Calculated properties

Fe5 Ni2 (I4/mmm, tetragonal) by r2SCAN meta-GGA → volume 11.6 Å³ per atom
La2 Mg1 O4 (Cmce, orthorhombic) by HSE06 hybrid DFT → calculated least direct gap 4.85 eV, density 6.34 g/cm³, energy above competing phases 58 meV/atom
Ga1 Ir2 Mn1 (Fm-3m, cubic), (331) facet by r2SCAN meta-GGA → surface energy 2.24 J/m²
Ag1 Al31 C32 V64 (P-6m2, hexagonal) by r2SCAN meta-GGA → net magnetic moment 0.00 μB per atom
Li1 O4 Si1 V1 (Pnma, orthorhombic), element: O by r2SCAN+U → energy of a vacancy of O in a face 5.49 eV
In12 Pr1 S36 Y11 (Pm, monoclinic) by HSE06+D3 → volume 26.4 Å³ per atom
Ge-I, interstitial silver (Ag_{i}) by the study of a defect (r2SCAN, against HSE06's band edges) → defect's formation energy in mid-gap, under the growth that favours it 2.51 eV, interstitial's formation energy in mid-gap, from its element 2.51 eV
Sc5SbTe5 (C2/m) by r2SCAN meta-GGA → volume 27.4 Å³ per atom
O6 Sn1 Ti2 (C2/m, monoclinic) by r2SCAN+U → shear modulus 91 GPa, Young's modulus 239 GPa
Bi2 Co1 Tb6 (P-62m, hexagonal) by r2SCAN meta-GGA → volume 28.0 Å³ per atom
Mg3 Mo1 O6 (R3, rhombohedral) by r2SCAN meta-GGA → volume 10.4 Å³ per atom
Al2 Ca1 H8 (P21/c, monoclinic) by HSE06 hybrid DFT → net magnetic moment 0.00 μB per atom
In1 Sc2 Se4 (Cmcm, orthorhombic) by r2SCAN+rVV10 → volume 23.4 Å³ per atom
Ba8 Be1 O24 Zn15 (Fmm2, orthorhombic) by r2SCANh → calculated band gap with spin-orbit coupling 3.15 eV, density 6.56 g/cm³, energy above competing phases 49 meV/atom
OsPtSb6 (C2/m) by HSE06 hybrid DFT → calculated least direct gap 0.11 eV, calculated band gap with spin-orbit coupling 0.16 eV
Ca2 Rh3 Sb1 (R-3m, rhombohedral) by r2SCAN meta-GGA → formation energy -0.69 eV per atom
zinc blende InSb by GGA-PBEsol → volume 34.6 Å³ per atom [experiment: volume 34.12 Å³/atom (diffraction)]
wurtz-stannite Ag2CdSiS4, platinum on the silver site (Pt_{Ag}) by the study of a defect (r2SCAN, against HSE06's band edges) → defect's formation energy in mid-gap, under the growth that favours it 1.76 eV
Ag2 O3 Si1 (P212121, orthorhombic) by r2SCAN+rVV10 → shear modulus 19 GPa, Young's modulus 53 GPa
CdAu2GeSe2S2 (C2) by G0W0 with spin-orbit coupling → calculated band gap 2.61 eV
Pb2 Pt1 (I4/mcm, tetragonal) by GGA-PBEsol → net magnetic moment 0.00 μB per atom
Ba2MgUO6 (Fm-3m) by r2SCAN+rVV10 → formation energy -3.37 eV per atom [experiment: formation enthalpy -3245.9 kJ/mol (perovskite type, 298.15 K, solution calorimetry)]
Hf12ZrN7 (R-3) by GGA-PBEsol → bulk modulus 188 GPa
C2 U1 Zr1 (R-3m, rhombohedral) by r2SCAN+rVV10 → net magnetic moment 0.00 μB per atom